Simulation summary

| crystal | symmetry | case | experimental value | functional | result |
|---|---|---|---|---|---|
| chalcopyrite cadmium germanium diarsenide | I-42d, no. 122 | - | formation enthalpy = -64.8 kJ/mol | r2SCAN meta-GGA | formation energy -0.15 eV/atom |
| F₆InLiTl₂ | Fm-3m, no. 225 | - | - | HSE06 hybrid DFT | computed band gap 5.28 eV |
| Cl₆LiMoRb₂ | R3, no. 146 | double counting: following, kelvin: 1200 | - | PBEsol+DMFT at 1200 K | magnetic ions' share of the states at the poorer edge of the gap by DMFT, taken as 0 if there is no gap or a wide band sets it 50 % |
| PaRu2Ga | Fm-3m | - | - | r2SCAN meta-GGA | volume 17.1 Å³/atom |
| AlNaSi | P4/nmm, no. 129 | - | volume = 21.03 Å³/atom (diffraction) | r2SCAN+rVV10 | volume 20.4 Å³/atom |
| Ca₂O₆Sr | P-62m, no. 189 | - | - | r2SCAN meta-GGA | formation energy -2.00 eV/atom |
| KCuHfSe3 | Cmcm | - | - | DFT (PBE) | density 5.80 g/cm³; energy above competing phases -97 meV/atom; cohesive energy 4.22 eV/atom |
| simple cubic Bi | Pm-3m | - | Bi (R-3m): volume = 35.07 Å³/atom (78 K, diffraction) | r2SCAN+rVV10 | volume 33.8 Å³/atom |
| gallium(I) chloride | Cmcm, no. 63 | - | - | DFT (PBE) | density 3.34 g/cm³; energy above competing phases 67 meV/atom; cohesive energy 2.76 eV/atom |
| Ge₁₁Mn₆O₂₈ | P-1, no. 2 | - | - | r2SCAN+U+rVV10 | density 5.41 g/cm³; energy above competing phases 41 meV/atom |
| P₂S₆Ti | R3, no. 146 | - | - | HSE06 hybrid DFT | computed band gap 2.22 eV |
| FeHg₂O₅Sr₂ | R-3m, no. 166 | - | - | r2SCAN+U | volume 18.2 Å³/atom |